DFT results

At the HSE level, KAuSe (#63) shows an average volume per atom of 32 A^3/atom. Experiment gives KAuSe (Cmcm) a volume of 29.27 Å³/atom (diffraction).
At the r²SCAN level, Sn4GeTe5 (#79) shows a theoretical VBM–CBM gap of 0.6 eV.
According to r²SCAN, LaAgCdAs2 (#156) has a directionally averaged hole effective mass (harmonic mean) of 0.200 m_e.
According to r²SCAN, KRbSrZn2Se4 (#8) (remark: without LO-TO splitting) has a highest phonon wavenumber at q = 0 (without LO–TO splitting) of 236 1/cm.